| compound | space group | system | experiment | functional | remark | result |
|---|---|---|---|---|---|---|
| Ra2MoO5 | P1 | - | - | HSE06 | - | magnetic moment per atom 0.0 μ_B/atom |
| Y2OBr2 | P-3m1 | - | - | r²SCAN+rVV10 | - | cell volume per atom 22 A^3/atom |
| Cr3Si-type Mo3Al(1 0 0) surface | - | - | - | BEEF-vdW, on RPBE's structures | - | CO adsorption energy (BEEF-vdW) -1.89 eV |
| CaNiIn4(0 1 0) surface | Cmcm | - | - | r²SCAN | - | ΔE_ads of undissociated NH3 at the r²SCAN level -0.88 eV |
| SbTe2F6 | P-1 | - | - | evGW0 | - | calculated energy gap 2.4 eV |
| uzonite (tetraarsenic pentasulfide) | - | - | - | r²SCAN+rVV10 | - | formation energy from the elements -0.2 eV/atom |
| strontium metaniobate | Pm-3 | - | SrNb2O6 (P21/c): volume 13.18 Å³/atom (diffraction) | r²SCAN+rVV10 | - | cell volume per atom 14 A^3/atom |
| CuNi2O4 | P-1 | - | - | the RPA on formation and cohesion (on r²SCAN's orbitals) | - | ΔE_f^RPA -0.80 eV/atom; atomisation energy per atom within the random phase approximation (RPA) 3.89 eV/atom |
| Ta3Te2 | I4/mmm | - | - | optB86b-vdW | - | calculated energy gap 0.0 eV |
| orthorhombic dicalcium stannide | - | - | - | r²SCAN | - | formation energy from the elements -0.8 eV/atom |
| V5Al2C3(0001) surface | R-3m | - | - | BEEF-vdW, on RPBE's structures | - | energy of adsorption E_ad of hydrogen at the BEEF-vdW level -0.92 eV; OH adsorption energy (BEEF-vdW) -1.76 eV; BEEF-vdW adsorption energy difference E_ads(H) − E_ads(OH) 0.84 eV |
| CePdSn | P-62m | - | - | r²SCAN | the magnetic order is undecided | maximum magnetic moment on an individual atom 1.00 Bohr magnetons; saturation magnetisation μ_0M_s 0.00 T; magnitude of the spin polarization at the Fermi level 0.00 %; ferromagnetic stabilization energy relative to the lowest competing magnetic order 0.0 meV per magnetic atom |
| Cu5FeO8 | F-43m | - | - | r²SCAN+U | - | shear modulus 63 GPa; Young's modulus E 171 GPa |
| BiSbS3 | Pnma | start: r²SCAN | - | GW (G0W0 from r²SCAN) | - | calculated energy gap 1.6 eV |
| L12 FeNi3 | Pm-3m | - | - | r²SCAN | - | K_0 210 GPa |
| GaVF6 | R-3 | - | - | r²SCAN+rVV10 | the magnetic order is undecided | magnetic moment per atom 0.2 μ_B/atom |